We ran r2SCAN on orthorhombic La2AgZn5 intermetallic (Cmcm, No. 63) and found that its permittivity at 633 nm (ε1) is -7.0 and its permittivity at 633 nm (ε2) is 17.

When tetragonal TaCo2Cu intermetallic (P4/mmm, No. 123) is calculated with r2SCAN, the sizes of spin moments (with spin-orbit coupling, Co) is 0.52 μB.

We ran r2SCAN on tetragonal Y2MnPt3Al4 intermetallic (P-4m2, No. 115) (remark: metallic, and in good metals electrons carry most of the heat) and found that its bulk over shear modulus is 3.30, its longitudinal sound speed is 4.51 km/s, its transverse sound speed is 2.10 km/s, its mean sound speed is 2.36 km/s, its Debye temperature is 266 K and its minimum lattice thermal conductivity is 0.70 W/(m K).

When orthorhombic cesium erbium silver telluride CsEr2Ag3Te5 (Cmcm, No. 63) is calculated with r2SCAN+rVV10, the electron effective mass is 0.56 electron masses.

When orthorhombic CrPd5Zn2 intermetallic (Pbam, No. 55) is calculated with r2SCAN, the volume is 14.5 Å³ per atom.

When tetragonal titanium vanadium silicide Ti4VSi3 (I4/mcm, No. 140) is calculated with r2SCAN, the interband ε2 (3 eV) is 16 and the interband ε2 (5 eV) is 8.5.

We ran r2SCAN on tetragonal hafnium tantalum ruthenium silicide Hf2TaRu5Si2 (P4/mbm, No. 127) and found that its nearest neighbours (Ru–Si) is 2.36 Å, its nearest neighbours (Ta–Ru) is 2.69 Å and its nearest neighbours (Hf–Si) is 2.75 Å.

When SrCoGe (Pnma) is calculated with HSE06, the calculated band gap is 0.00 eV.

When tetragonal lanthanum cobalt germanide LaCo4Ge2 (P4_2/mnm, No. 136) is calculated with r2SCAN, the quadrupole coupling size (Co) is 24.6 MHz, the highest NQR line (Co) is 4.84 MHz, the field gradient Vzz (Ge) is -2.01 ×10²¹ V/m², the field gradient's asymmetry (Ge) is 0.71, the quadrupole coupling size (Ge) is 9.53 MHz and the highest NQR line (Ge) is 1.52 MHz.

We ran r2SCAN on the 193Ir Mössbauer effect in cubic cobalt iridium silicide Co2IrSi (F-43m, No. 216) and found that its isomer shift against Ir metal (Ir) is 0.41 mm/s.

When orthorhombic SrPtSn intermetallic (Pnma, No. 62) is calculated with r2SCAN, the interband ε2 (0.5 eV) is 48, the interband ε2 (0.75 eV) is 53, the interband ε2 (1 eV) is 29, the interband ε2 (1.25 eV) is 25, the interband ε2 (1.5 eV) is 16 and the interband ε2 (2 eV) is 10.

In the lab, ZnCr2O4 (Fd-3m) shows a volume of 10.32 Å³/atom (298 K, diffraction). When ZnCr2O4 (Fd-3m) is calculated with r2SCAN+U, the volume is 10.3 Å³ per atom.